Calculated properties

| Compound | Space group | System | Theory | Remark | Result | experimental value |
|---|---|---|---|---|---|---|
| ZnWS4 | C2/c, monoclinic | - | r²SCAN+rVV10 | - | formation enthalpy -0.5 eV/atom | - |
| Mg2Cd3S5 | I-4m2, tetragonal | - | DFT-r2SCAN | - | single-crystal elastic constant C33 71.66 GPa; single-crystal elastic constant C44 27.72 GPa; Poisson's ratio νH in the Hill approximation 0.360; vL (polycrystal) 4.761 km/s; polycrystalline shear wave velocity 2.226 km/s; Debye temperature from elastic wave velocities 257.7 K | - |
| Zr2CdAl | P4/mmm, tetragonal | - | DFT (LDA) | - | V/N 19 Å^3/atom | - |
| Ir2RhSe8 | P-1 | - | rMS-RPBEl | - | density of states within about 0.4 eV of the Fermi energy 0.344 states/eV per atom | - |
| NbTe2 | P63/mmc, hexagonal | +2% biaxial strain in the (0001) plane | r²SCAN+D3(BJ) | - | calculated VBM–CBM gap 0.0 eV | unstrained NbTe2 (C2/m): band gap 0 eV (a metal, no gap) |
| Ti2NiZn5 | I4/mmm, tetragonal | +0.5% biaxial strain in the (110) plane | r²SCAN+rVV10 | - | calculated VBM–CBM gap 0.0 eV | - |
| Mg4Zn3O7 | R-3m | -2% biaxial strain in the (0001) plane | DFT (LDA) | - | hole conductivity effective mass (directional harmonic mean) 1.135 mₑ | - |
| CoNi5Ir | I4mm, tetragonal | - | DFT-PBEsol | - | magnetic moment 0.6 μB per atom | - |
| BaGe2 | P6/mmm, hexagonal | - | rev-vdW-DF2 | - | density of states within about 0.2 eV of the Fermi energy 0.497 states/eV per atom | - |
| ZnInPSe | R3m, rhombohedral | - | N12 | - | calculated smallest direct gap 1.065 eV | - |
| Hg4Se3S | Cm | - | r²SCAN+D3(BJ) | - | V/N 27 Å^3/atom | - |
| SrAsH | R3m, rhombohedral | -1.5% biaxial strain in the (0001) plane | DFT-PBEsol | - | V/N 21 Å^3/atom | - |
| MgAgGaSe3 | Cm, monoclinic | - | PET-OMat-S+D3(BJ) (machine-learned potential) | - | V/N 25 Å^3/atom | - |
| Zr2Pt2Se5Te3 | Pm, monoclinic | +0.8% uniaxial strain along [100] | rev-vdW-DF2 | - | V/N 25 Å^3/atom | - |
| phenacite-type Ge3N4 | - | - | DFT-r2SCAN | - | effective mass of electrons 0.25 mₑ | - |
| Mg2Ni2Al | Immm, orthorhombic | +4.5% shear strain between [001] and [100] | PBEsol+DMFT | - | max. long-lived d moment (PM state) 0.028 Bohr magnetons; largest instantaneous d-shell magnetic moment 0.893 Bohr magnetons; m*/m_band 1.127 | - |
| CdRhBr6 | R-3, rhombohedral | - | SevenNet-0 (machine-learned potential) | - | V/N 29 Å^3/atom | - |
| MnAl | Imma, orthorhombic | spins ferromagnetic | DFT-HSE06 | - | magnetic moment 1.6 μB per atom | - |
| NaAlO2 | P63/mmc, hexagonal | - | WC | - | V/N 11 Å^3/atom | - |
| SrAuAl2Ge | I4mm, tetragonal | at 1.5 GPa | DFT-r2SCAN | - | density of states within about 0.2 eV of the Fermi energy 0.236 states/eV per atom | - |
| MgCd2F6 | P-31m, trigonal | on the lattice of MgZn2F6 | HSE06+BSE | - | binding energy of the lowest Q = 0 exciton 1.524 eV; spectral position of the lowest-energy bright exciton 5.729 eV; 589 nm refractive index with excitonic contributions included 1.558 | - |
| Ba2UNiO6 | Fm-3m | - | DFT-HSE06 | - | calculated VBM–CBM gap 3.4 eV | - |
| Fe2CrCSn | P4/mmm | - | PBEsol+DMFT | - | max. long-lived d moment (PM state) 1.215 Bohr magnetons; largest instantaneous d-shell magnetic moment 2.275 Bohr magnetons; m*/m_band 3.090 | - |
| Ti2CN | P3m1, trigonal | - | DFT-r2SCAN | - | calculated VBM–CBM gap 0.0 eV | - |
| Sr2RuFeO6 | C2/m, monoclinic | - | DFT-r2SCAN | doubtful: it includes the strain energy of another functional's geometry | formation enthalpy -2.2 eV/atom | - |
| NbNiSi3 | Cmmm | +1.6% uniaxial strain along [001] | HISS | - | V/N 14 Å^3/atom | - |
| C5H7N11O6 | P-1, triclinic | at 1 GPa | optB88-vdW | doubtful | hole conductivity effective mass (directional harmonic mean) 8.638 mₑ | - |
| BaYLiSe3 | Cmcm, orthorhombic | - | DFT-r2SCAN | - | crystallographic density Dx 4.888 g/cm^3; mean nearest-neighbour (NN) spacing 2.696 angstrom; a 4.253 angstrom; length of lattice vector b 14.03 angstrom; lattice constant c 10.71 angstrom; ⟨dNN⟩ (Li site, 4-fold coordination) 2.517 angstrom | - |
| Sc3Hf2TaCo6 | Cmmm, orthorhombic | on the lattice of Sc3Hf2TaIr6 | DFT-HSE06 | - | magnetic moment 0.4 μB per atom | - |
| Mg4ZnHgAs4 | P3m1, trigonal | -4.5% uniaxial strain along [0001] | DFT-r2SCAN | - | 50th-percentile optical transition energy 3.594 eV; energy relative to the unstrained structure 13.24 meV atom⁻¹; σ (uniaxial, tension positive) -4.482 GPa | - |
| Pb5SSeTe3 | R3m, rhombohedral | - | DFT-PBEsol | - | V/N 40 Å^3/atom | - |
| CdIn4P4S | R3m, rhombohedral | -1% biaxial strain in the (0001) plane | DFT-r2SCAN | - | V/N 25 Å^3/atom | - |